First-principles data

Calculations on orthorhombic CsAgCl2 with r2SCAN+rVV10 yield a volume of 29 Å³ per atom. Experimentally, it has a volume of 29.84 Å³/atom (diffraction).

With vdW-DF3-opt2, we obtain for Th2CTe (space group R-3m) a volume of 24 Å³ per atom.

With r2SCAN+rVV10, we obtain for tetragonal HgZnGeSe4 (space group P-42c) a volume of 25 Å³ per atom.

Calculations on orthorhombic PaO(IO4) (space group Pna21) with r2SCAN yield a volume of 14 Å³ per atom.

Calculations on orthorhombic La2SnSe4 (space group I212121) with r2SCAN+rVV10 yield a volume of 27 Å³ per atom.

With r2SCAN, we obtain for trigonal CsLuS2 (space group P-3m1) a volume of 28 Å³ per atom.

Calculations on hexagonal LiSnN (space group P63mc) with optB86b-vdW yield a volume of 15 Å³ per atom.

With r2SCAN+rVV10, we obtain for tetragonal K3Sr2As3 (space group I4cm) a volume of 32 Å³ per atom.

With r2SCAN, we obtain for tetragonal LuPd2 (space group I4/mmm) a volume of 18 Å³ per atom.

Calculations on tetragonal SrCd4Ge3 (space group P4/mmm) with r2SCAN yield a volume of 24 Å³ per atom.

Calculations on hexagonal La2RuI (space group P63/mmc) with r2SCAN+rVV10 yield a volume of 31 Å³ per atom.

With r2SCAN, we obtain for monoclinic Pb2HfO4 (space group P21/c) a volume of 18 Å³ per atom.

Calculations on Ba2NbSbO6 (space group R3) with r2SCAN yield a volume of 16 Å³ per atom.

With r2SCAN+rVV10, we obtain for marcasite-type ruthenium ditelluride (space group Pnnm) a volume of 23 Å³ per atom. Measurements on it find a volume of 22.66 Å³/atom (diffraction).

With r2SCAN, we obtain for TbCd3 (space group P63/mmc) a volume of 23 Å³ per atom. In experiments on it, the volume is 23.12 Å³/atom (diffraction).

With PBEsol, we obtain for orthorhombic CaZr2N3 (space group Immm) a volume of 12 Å³ per atom.

With r2SCAN, we obtain for hexagonal Pt2ZrIn (space group P63/mmc) a volume of 19 Å³ per atom.

With r2SCAN, we obtain for Rb3BaHTe2 (space group I4mm) a volume of 38 Å³ per atom.

With r2SCAN+rVV10, we obtain for orthorhombic RbAlSiTe4 (space group Ama2) a volume of 37 Å³ per atom.

With r2SCAN+rVV10, we obtain for trigonal AgScS2 (space group P3m1) a volume of 21 Å³ per atom.

Calculations on tetragonal NaSbN2 (space group I-42d) with r2SCAN yield a volume of 16 Å³ per atom.

With r2SCAN+rVV10, we obtain for NaCu2S2 (space group P42/m) a volume of 20 Å³ per atom.

Calculations on rhombohedral Na2PtCl6 (space group R-3) with r2SCAN+rVV10 yield a volume of 23 Å³ per atom.

Calculations on trigonal BaGaSnH (space group P3m1) with r2SCAN+rVV10 yield a volume of 24 Å³ per atom.